{"formula": "CrTi2HfN4", "sg": "P2/m", "case": "+1.6% biaxial strain in the (001) plane, other dimensions held", "xc": "LDA", "mean distance to the nearest neighbour [Å]": 2.111, "shortest distance from Cr to its first shell of neighbours [Å]": 2.122, "longest distance from Cr to its first shell of neighbours [Å]": 2.129}
{"formula": "AgCuCoSn", "sg": "F-43m", "case": "at 2.5 GPa", "xc": "PBEsol", "lattice constant a [Å]": 6.134, "density [g/cm³]": 10.04, "mean distance to the nearest neighbour [Å]": 2.656, "shortest distance from Ag to its first shell of neighbours [Å]": 2.656, "longest distance from Ag to its first shell of neighbours [Å]": 2.656, "change in volume [%]": -1.735}
{"formula": "CrLaGe3", "sg": "P63/mmc, No. 194", "case": "-1.5% strain applied along the [11-20] axis", "xc": "vdW-DF-cx", "density of states within about 0.2 eV of the Fermi level [states/eV per atom]": 0.394, "spin polarisation near the Fermi level [%]": -39.30, "largest spin moment on one atom [μB]": 1.526, "expt.": "unstrained CrLaGe3 (hexagonal BaNiO3-type, P63/mmc): ordered moment = 1.22 μB (for Cr, neutron diffraction)"}
{"formula": "WC-type CrC", "xc": "PBEsol", "density [g/cm³]": 6.604, "mean distance to the nearest neighbour [Å]": 2.018, "lattice constant a [Å]": 2.672, "lattice constant c [Å]": 2.603, "mean distance from the Cr site to its 6 nearest neighbours [Å]": 2.018}